Computed values

| Formula | Space group | System | Functional | Remark | Result | measured |
|---|---|---|---|---|---|---|
| pyrite-type SiO$_2$ | - | pressure: 1.5 GPa | DFT (PBEsol) | - | volume 7.3 Å^3/atom | SiO2 (P3221) at ambient pressure: volume 12.55 Å³/atom (diffraction) |
| Zn$_2$CaO$_3$ | Immm | - | DFT (PBEsol) | - | volume 11.4 Å^3/atom | - |
| Zn$_3$S$_2$Se | P3m1 | +3% isotropic strain within the (0001) plane | DFT (PBEsol) | - | calculated minimum direct band gap 1.436 eV | - |
| GaAlP2 | C2/m | at 0.5 GPa | DFT (PBEsol) | - | volume 20.4 Å^3/atom | - |
| FeB | Cmcm | -1.2% isotropic strain within the (001) plane | hybrid DFT (HSE06) | - | magnetization M 1.28 μB/atom | unstrained FeB (Pnma): saturation moment per atom 0.56 μB (extrapolated to 0 K) |
| HfBaS$_3$ | R$\bar{3}$c | - | hybrid DFT (HSE06) | - | formation energy per atom -2.04 eV per atom | - |
| MoSnS4 | I-4 | on the lattice of HfSnS4 | GW (G0W0@HSE06) | doubtful | calculated minimum direct band gap 0.712 eV | - |
| BiAu$_3$Na$_2$KSb | R3m | - | DFT (r2SCAN) | - | formation energy per atom -0.44 eV per atom | - |
| Ru$_3$FeCo$_4$ | Im$\bar{3}$m | - | DFT (r2SCAN) | - | magnetization M 2.12 μB/atom | - |
| Zn$_2$Ge$_2$PAs$_3$ | C2 | - | DFT (PBEsol) | - | calculated energy gap 0.46 eV | - |
| Ti$_4$HfS$_{10}$ | C2/m | +1.6% isotropic strain within the (001) plane | r2SCAN+rVV10 | without LO-TO splitting | highest optical phonon frequency at Γ 368 1/cm | - |
| VFeSb | F-43m | +1% uniaxial strain along [001] | DFT (r2SCAN) | - | volume 15.9 Å^3/atom | - |
| PtRu | P$\bar{6}$m2 | - | LAK | - | bulk resistivity × MFP, basal plane 5.698 10⁻¹⁶ Ω m²; c-axis resistivity–mean free path product 5.515 10⁻¹⁶ Ω m² | - |
| Nb$_2$Sc$_5$O$_{12}$ | C2/m | -1% isotropic strain within the (100) plane | hybrid DFT (HSE06) | - | volume 11.4 Å^3/atom | - |
| Y$_2$SrSe$_4$ | Fd$\bar{3}$m | - | DFT (r2SCAN) | - | lowest optical phonon frequency at Γ (imaginary shown as negative) 50.15 1/cm; orientationally averaged electronic relative permittivity ε$_r$,∞ 4.986; direction-averaged n(0) 2.233; extraordinary minus ordinary refractive index 0.000 | - |
| SnNbS$_4$ | C2/m | - | optB86b-vdW | - | calculated energy gap 0.00 eV | - |